DFT results

Formula & Symmetry & Functional & Calculated band gap [eV] & lab value \\
\hline
FeB-type TiB & - & LDA & 0.00 & band gap 0 eV (a metal, no gap) \\
CdTiO3 & Pnma & DD-r2SCANH & 3.97 & band gap 2.8 eV (powder, diffuse reflectance) \\